inverse Heusler Fe2CoGe: calculated and measured properties

Lattice constant a: expt.: 5.76 Å (polycrystal, 295 K, X-ray diffraction); 5.78 Å (polycrystal, 295 K, X-ray diffraction) | calculated: GGA-PBEsol 5.632 Å; r²SCAN 5.689 Å
Net moment: expt.: 1.25 μB (saturation moment per atom, polycrystal, 5 K, SQUID magnetometry at 5 T); 1.35 μB (saturation moment per atom, polycrystal, 5 K, SQUID magnetometry at 5 T) | calculated: LDA 1.193 μB/atom; r²SCAN+rVV10 1.437 μB/atom; r²SCAN+SOC 1.42 μB/atom; revTPSS 1.262 μB/atom; LAK 1.603 μB/atom; AM05 1.235 μB/atom; OFR2 1.289 μB/atom; GGA-PBEsol 1.248 μB/atom; BEEF-vdW 1.293 μB/atom; HSE 1.707 μB/atom; r²SCAN 1.47 μB/atom; rMS-RPBEl 1.261 μB/atom; GGA-PBE 1.275 μB/atom; WC 1.251 μB/atom